Simulation summary

Formula & Space group & Case & measured & Method & Remark & Result \\
\hline
Hg2Cd2Se3Te & Pm & - & - & DFT-HSE06 & - & theoretical minimum vertical band gap 0.323 eV \\
PbGeSi$_2$O$_8$ & Immm & - & - & DFT-HSE06 & - & theoretical minimum vertical band gap 3.552 eV; hole eff. mass (directional harmonic avg.) 1.421 m₀ \\
CaGeF$_6$ & R$\bar{3}$ & at the lattice parameters of SrGeF$_6$ & - & HSEsol+SOC & doubtful & theoretical minimum vertical band gap 8.729 eV \\
ordered Mg$_{0.8}$Zn$_{0.2}$S$_{0.4}$Se$_{0.6}$ & Imm2 & biaxially strained by +1.5% in the (001) plane, cell otherwise fixed & - & DFT-PBEsol & - & theoretical minimum vertical band gap 2.328 eV \\
KIn$_3$As$_2$Te$_2$ & P$\bar{4}$m2 & - & - & DFT-HSE06 & - & theoretical minimum vertical band gap 0.894 eV \\
B$_5$N$_3$PAs & Imm2 & pressurized to 6 GPa & - & DFT-r2SCAN & - & theoretical minimum vertical band gap 0.635 eV \\
ordered MoS$_{0.5}$SeTe$_{0.5}$ & R3m & biaxially strained by +2.4% in the (0001) plane, cell otherwise fixed & - & LC-ωPBE & - & theoretical minimum vertical band gap 3.704 eV \\
Si3Ge2Sn & I-4m2 & -3.6% uniaxial strain along [001], other dimensions held & - & revM06 & - & theoretical minimum vertical band gap 1.711 eV \\
Na2YBiTe3Se & Pm & - & - & HISS & - & theoretical minimum vertical band gap 2.489 eV \\
ZnTlAlSe$_3$Te & P1 & (001)-plane biaxial strain: -1.5% & - & evGW@r2SCAN & - & theoretical minimum vertical band gap 1.518 eV \\
ordered Mg$_{0.5}$Zn$_{0.5}$O & P4/mmm & +1% strain along [110], no Poisson relaxation & Mg0.5Zn0.5O (alloy, P63mc): band gap 4.5 eV (film) & PBEsol+D3(BJ) & - & theoretical minimum vertical band gap 2.944 eV \\
MgZn3O4 & Pmm2 & - & Mg0.25Zn0.75O (alloy, wurtzite, P63mc): band gap 3.8 eV (film, 300 K, optical absorption) & DD-PBE0 & - & theoretical minimum vertical band gap 3.701 eV \\
Na2AgCuTe2 & P-6m2 & - & - & PBE0 & - & theoretical minimum vertical band gap 1.838 eV \\
KLiGa2S4 & I-4 & - & - & PBE0 & - & theoretical minimum vertical band gap 4.409 eV \\
CsRb3Se2 & P-4m2 & - & - & HSEsol & - & theoretical minimum vertical band gap 2.639 eV; hole eff. mass (directional harmonic avg.) 1.959 m₀; Hill-averaged shear modulus G$_H$ 6.58 GPa; VRH Young's modulus 17.29 GPa; single-crystal elastic constant C11 24.10 GPa; single-crystal elastic constant C12 12.49 GPa \\
distrontium silicate & P2$_1$/m & pressurized to 4 GPa & - & DFT-HSE06 & - & theoretical minimum vertical band gap 6.664 eV \\
ordered RuAl$_{0.75}$In$_{2.25}$ & P1 & (001)-plane biaxial strain: -1.2% & - & DFT-HSE06 & - & theoretical minimum vertical band gap 0.902 eV \\
LiAgPb$_2$I$_6$ & R3 & - & - & DFT-HSE06 & - & theoretical minimum vertical band gap 3.280 eV \\
ScAsO4 & P2/c & - & - & r2SCAN0 & - & theoretical minimum vertical band gap 6.206 eV \\
chalcopyrite AIS & - & (001)-plane biaxial strain: -3% & unstrained AgInS2 (chalcopyrite, I-42d): band gap 1.91 eV (300 K, direct, unpolarised light, photoconductivity) & B3PW91 & - & theoretical minimum vertical band gap 1.794 eV \\
NaLiSe & F-43m & - & - & DFT (LDA) & - & theoretical minimum vertical band gap 2.383 eV \\
LiInSeS & I212121 & - & - & DD-r2SCANH & - & theoretical minimum vertical band gap 3.541 eV \\
zincblende zinc(II) oxide & - & (110)-plane biaxial strain: +1.6% & unstrained ZnO (zinc blende, F-43m): band gap 3.27 eV & DFT (LDA) & - & theoretical minimum vertical band gap 0.542 eV \\
Pb$_2$MgSnTe$_4$ & P2/m & - & - & DFT-HSE06 & - & theoretical minimum vertical band gap 0.709 eV; hole eff. mass (directional harmonic avg.) 0.071 m₀ \\
Ti4S7O & P1 & - & - & DFT-HSE06 & - & theoretical minimum vertical band gap 0.948 eV \\
LiAgF2 & P63/mmc & - & - & DFT-HSE06 & - & theoretical minimum vertical band gap 3.999 eV \\
InScGe$_2$O$_7$ & C2 & - & - & DFT (LDA) & - & theoretical minimum vertical band gap 2.913 eV \\
ceria (cerium(IV) oxide) & - & (110)-plane biaxial strain: -3% & unstrained CeO2 (fluorite, Fm-3m): smallest direct gap 3.37 eV (powder, diffuse reflectance) & DFT-HSE06 & - & theoretical minimum vertical band gap 3.735 eV \\
Li$_4$NF & R$\bar{3}$m & - & - & DFT-PBEsol & - & theoretical minimum vertical band gap 0.732 eV \\
Ga$_3$Al$_2$N$_4$P & Cm & - & - & DFT-HSE06 & - & theoretical minimum vertical band gap 1.469 eV \\
ordered PbSe$_{0.8}$Te$_{0.2}$ & R$\bar{3}$m & (0001)-plane biaxial strain: -1% & - & HISS+SOC & doubtful: the gap is so narrow that the bands may be crossed or inverted & theoretical minimum vertical band gap 0.195 eV \\
ordered Sn$_{0.75}$Ge$_{0.25}$S & Pm & at the lattice parameters of Sn$_3$GeSe$_4$ & Sn0.75Ge0.25S (Pnma): smallest direct gap 1.31 eV (nanostructure, diffuse reflectance) & rev-vdW-DF2 & - & theoretical minimum vertical band gap 1.414 eV \\